Q: What does MACE-MPA-0 (machine-learned potential) give for YNi₂Si₂ (space group I4/mmm)?
A: The mean atomic volume is 15.2 Å³/atom.
Measurements on YNi2Si2 (I4/mmm) find a volume of 14.97 Å³/atom (diffraction).

Task: estimate the MACE-MPA-0 (machine-learned potential) result for LaNi3Cu2 (space group P6/mmm).
Answer: mean atomic volume 14.9 Å³/atom

Task: estimate the WC result for cadmium selenide (space group R3m).
Answer: mean atomic volume 28.4 Å³/atom
Experimentally, CdSe (P63mc) has a volume of 28.05 Å³/atom (diffraction).

Task: estimate the WC result for SbAsO₄ (space group I4₁/a).
Answer: mean atomic volume 12.3 Å³/atom
As measured, SbAsO4 (P21/m) has a volume of 14.65 Å³/atom (diffraction).

Q: What does DFT (PBEsol) give for ordered AgI₀.₇₅Br₀.₂₅ (space group I4̄2m)?
A: The mean atomic volume is 32.4 Å³/atom.

Task: estimate the DFT (r2SCAN) result for Ta₂Al₃Si (space group Fmmm).
Answer: mean atomic volume 20.1 Å³/atom

Task: estimate the HSE03 result for MgTiAg₄ (space group Cmmm).
Answer: mean atomic volume 17.4 Å³/atom

Task: estimate the DFT (r2SCAN) result for Pd₄Se (space group P4̄2₁c) (+1.2% uniaxial strain along [001]).
Answer: mean atomic volume 15.9 Å³/atom

Q: What does DFT (r2SCAN) give for KAlSe₂ (space group I4̄2d)?
A: The mean atomic volume is 28.7 Å³/atom.

Q: What does DFT (PBEsol) give for CuSbN₂ (space group I4̄2d)?
A: The mean atomic volume is 13.2 Å³/atom.

Q: What does hybrid DFT (HSE06) give for SrAg2Cu (space group R3m)?
A: The mean atomic volume is 24.2 Å³/atom.

Q: What does r2SCAN+D3(BJ) give for As3S3O2 (space group I4/mmm)?
A: The mean atomic volume is 15.9 Å³/atom.